First-principles data

Within SevenNet-0 (machine-learned potential), MnPtCu2 (P4/mmm) (at 5 GPa) is found to have a volume of 12.8 Å³ per atom.
Within r2SCAN, Y2Ni8SiGe (Immm, no. 71) is found to have a volume of 13.5 Å³ per atom.
ilmenite zinc metastannate (-2% uniaxial strain along [0001]) was studied in rigid-ion Morse (force field), where its volume equals 11.1 Å³ per atom.
Y3NiZn2Al3 (P-62m, no. 189) (+1% uniaxial strain along [0001]) was studied in vdW-DF2, where its volume equals 20.7 Å³ per atom.
Mg2ScWO6 (R3, no. 146) (R3 order with 75% unlike pairs) was studied in PET-OMat-S (machine-learned potential), where its volume equals 11.4 Å³ per atom.
When unstrained C4N5S3 (P-1) is measured, the volume is 13.91 Å³/atom (293 K, diffraction). C4N5S3 (P-1, no. 2) (+2% uniaxial strain along [010]) was studied in HSE06+D3(BJ), where its volume equals 13.7 Å³ per atom.
beta-aluminium titanate (Cmcm, no. 63) was studied in MACE-MPA-0 (machine-learned potential), where its volume equals 10.5 Å³ per atom.
Within HISS, Mn4FePtPd4 (P4mm, no. 99) (remark: not the ground state) is found to have a volume of 15.4 Å³ per atom.
Within PBEsol, Ba2LaSbO6 (R-3, no. 148) (-1.5% biaxial strain in the (0001) plane) is found to have a volume of 15.7 Å³ per atom.
Within r2SCAN, In2AlSe4 (I-4, no. 82) (-1.5% biaxial strain in the (001) plane) is found to have a volume of 29.1 Å³ per atom.
CaClI (C2/m, no. 12) was studied in r²SCAN+rVV10, where its volume equals 34.3 Å³ per atom.
Ti4MnCo (Cmmm, no. 65) was studied in PBEsol, where its volume equals 13.8 Å³ per atom.
ordered Ti0.25Zr0.75Co (Pmmm, no. 47) was studied in PBEsol, where its volume equals 14.7 Å³ per atom.
HfW2Si2C5 (R3m, no. 160) was studied in optPBE-vdW, where its volume equals 12.7 Å³ per atom.
Within MACE-MPA-0 (machine-learned potential), CuNbMo14 (Cmmm, no. 65) is found to have a volume of 15.7 Å³ per atom.
Within MACE-MPA-0+D3(BJ) (machine-learned potential), Cs4BiAsO5 (Cm) is found to have a volume of 26.8 Å³ per atom.
CsK2Cl3 (P-3m1) was studied in PET-MAD-S 1.6+D3(BJ) (machine-learned potential), where its volume equals 33.7 Å³ per atom.
KAgHgS2 (C2/m) (-3% biaxial strain in the (010) plane) was studied in SevenNet-l3i5 (machine-learned potential), where its volume equals 27.4 Å³ per atom.
Measurements on LaScO3 (Pnma) find a volume of 13.31 Å³/atom (diffraction). LaScO3 (lanthanum scandate) (Imma, no. 74) was studied in r²SCAN-L (remark: doubtful: the cell isn't fully relaxed), where its volume equals 13.3 Å³ per atom.
CH8N4O4Te (P-1) (-1% biaxial strain in the (100) plane) was studied in rVV10 (remark: doubtful: the cell isn't fully relaxed), where its volume equals 9.4 Å³ per atom.
Ba2HfZrF12 (C222) was studied in PET-MAD-S 1.6 (machine-learned potential), where its volume equals 14.9 Å³ per atom.
Within r²SCAN+rVV10, WPo3Se8 (R-3m) is found to have a volume of 28.7 Å³ per atom.
Cs2SeS2 (Cmc2_1, no. 36) (-1% uniaxial strain along [001]) was studied in r2SCAN, where its volume equals 35.6 Å³ per atom.
Within r2SCAN, Ba4SrTe5 (R-3m) is found to have a volume of 42.7 Å³ per atom.